MACE-MPA-0 (machine-learned potential) predicts that a neutral gallium monovacancy in AlGaIn2N4 [Pm] (32-atom supercell, referenced to the pure elements) has an E_form of 6.2 eV.

DFT-PBEsol predicts that a (100)-oriented Ba2K5Sb3 surface [I4/mmm] (5.8 Å thick layer) has a theoretical E_gap of 0.7 eV.

DFT-PBE gives a substitutional aluminum impurity at the silicon site (site 2 of 4) in silicon(IV) oxide [P1] (on 1 of 8 sublattice sites) a net spin magnetization integrated over the cell of 1 μ_B and a largest atomic spin magnetic moment of 0.207 μ_B.

DFT-PBEsol predicts that a (11-20)-oriented Ga3InAs2Sb2 surface [P3m1] (10.7 Å thick layer) has a VBM depth below vacuum of 4.6 eV.

DFT-PBEsol gives a neutral molybdenum monovacancy (site 2 of 2) in MoWN2 [P3m1] (32-atom supercell, referenced to the pure elements) (remark: doubtful: it includes the strain energy of another functional's geometry) an E_form of -0.1 eV.

PET-OMat-S+D3(BJ) (machine-learned potential) predicts that the (110) surface of sinoite (disilicon dinitride oxide) (18.9 Å thick layer) has a specific surface energy of 2.1 J/m2.

DFT-PBE predicts that a (110) film of GaP (about 10 Å thick) has a conduction band minimum below the vacuum level of 4.4 eV.

PBE+D3 predicts that the (110) surface of rock-salt LuSe [Fm-3m] (4.0 Å film) has an electronic DOS in a window of about ±0.2 eV centered on the Fermi energy of 1.307 states/eV per atom.

DFT-PBEsol predicts that AlGa4InN6 [P3] has a ΔE_f of -0.7 eV atom⁻¹.

DFT-r2SCAN gives D022 VAl3 [I4/mmm] an electronic DOS in a window of about ±0.4 eV centered on the Fermi energy of 0.203 states/eV per atom.

r²SCAN+D3(BJ) predicts that an ultrathin sheet of MoWSe4 [Cm] (N = 2 layers) (remark: doubtful) has a VBM depth below vacuum of 5.3 eV.

DFT (LDA) predicts that a (0001)-oriented hexagonal trisodium bismuthide surface [P63/mmc] (4.8 Å thick layer) has a conduction band minimum below the vacuum level of 2.2 eV.

DFT (LDA) gives Zn3Be2Se2Te3 [Cm] a theoretical largest gap near E_F of 0.738 eV and a theoretical occupied-unoccupied gap of 0.738 eV.

DFT-PBE predicts that WTiO5 [Pmn21] has a min. optical phonon freq. at Γ (imag. as negative) of 23.58 cm^-1.

DFT-PBE predicts that the (001) surface of GdN [Fm-3m] (19.9 Å film) has an electron work function of 2.8 eV.

revPBE gives a (100)-oriented IrHfSi2 surface [Pmn21] (4.0 Å thick layer) an electron work function of 4.4 eV.

DFT (LDA) predicts that a (001)-oriented MnP-type platinum monogermanide surface [Pnma] (9.1 Å thick layer) has an electronic DOS in a window of about ±0.2 eV centered on the Fermi energy of 0.444 states/eV per atom.

DFT-PBEsol predicts that AlInAs2 [R3m] has a unit-cell edge length a of 4.157 Å and a lattice parameter c of 40.77 Å.

PBE+D3 gives N substituting for O (6-fold site) in hexagonal La2O3 [P-3m1] (1 in 18) a net spin magnetization integrated over the cell of 1 μ_B and a largest atomic spin magnetic moment of 0.530 μ_B.

HSE06@PBE predicts that a (0001)-oriented film of gallium sesquioxide (thickness of about 9 Å, with substitution of the outermost Ga by Lu) has a theoretical E_gap of 3.2 eV.

DFT-PBE predicts that H2YGaO4 [Pm] has a crystallographic density D_x of 4.675 g cm⁻³, an average nearest-neighbor distance ⟨d_NN⟩ of 1.438 Å, a unit-cell edge length a of 4.683 Å, a b of 3.285 Å, a lattice parameter c of 5.189 Å and a cell angle beta (conventional cell) of 91.60 degrees.

DFT-PBEsol predicts that Cr2BaAs2 [I4/mmm] (remark: not the ground state) has a unit-cell edge length a of 3.954 Å and a lattice parameter c of 13.06 Å. When it is measured, a = 3.967, c = 13.621 Å (Guinier powder XRD).

DFT-PBE predicts that Al2PAs [C2] has a G_Hill of 43.36 GPa and a Young's modulus (Voigt–Reuss–Hill average) of 109.0 GPa.

DFT-PBEsol predicts that a (110)-oriented Al2NiRu surface [P4/mmm] (8.4 Å thick layer) has an electron work function of 4.9 eV.

DFT (LDA) predicts that a neutral native carbon interstitial in tungsten hemicarbide [Pbcn] (in the tungsten-rich limit, using a cell of 24 atoms) (remark: doubtful: it includes the strain energy of another functional's geometry) has an E_form of 1.7 eV.

DFT-PBEsol predicts that NiPdSi2 [Pmn21] has an incompressibility of 176 GPa.

HSE06@PBE predicts that thiogallate-type cadmium aluminum sulfide has a theoretical largest gap near E_F of 4.017 eV and a theoretical occupied-unoccupied gap of 4.017 eV. Measurements on it find an optical gap of 3.94 eV (assuming a direct transition, at 85 K, from optical transmittance and reflectance, on a single crystal).

DFT-PBE predicts that a neutral tungsten monovacancy in MoW2Si6 [C222] (36-site supercell) has an average outward movement of the atoms coordinating the defect site of -0.081 Å and a greatest distance moved by any host atom of 0.129 Å.

DFT (LDA) predicts that a sheet of HfZrS4 [C2/m] (1 layer) has a VBM depth below vacuum of 6.6 eV.

DFT-PBE gives a substitutional nitrogen impurity at the carbon site (site 2 of 6) in HfSi5C6 [Pm] (on 1 of 12 sublattice sites) a unit-cell edge length a of 5.470 Å, a b of 3.158 Å, a lattice parameter c of 7.846 Å, a ⟨d⟩ from the doped site to its 4 NNs of 1.963 Å and a relative change in mean atomic volume of -0.811 %.

DFT-PBE gives PbZrSr2O6 [Fm-3m] a G_Hill of 60.89 GPa, a Young's modulus (Voigt–Reuss–Hill average) of 158.5 GPa, an elastic stiffness coefficient c11 of 265.7 GPa, an elastic stiffness coefficient c12 of 67.18 GPa, an elastic stiffness coefficient c44 of 43.42 GPa and a largest normal-mode wavenumber at the simulation cell's Brillouin-zone center of 775.5 cm^-1.

PET-MAD-S 1.6 (machine-learned potential) predicts that a (11-20)-oriented TiMgB4 surface [P6/mmm] (6.0 Å thick layer) has a specific surface energy of 3.2 J/m2.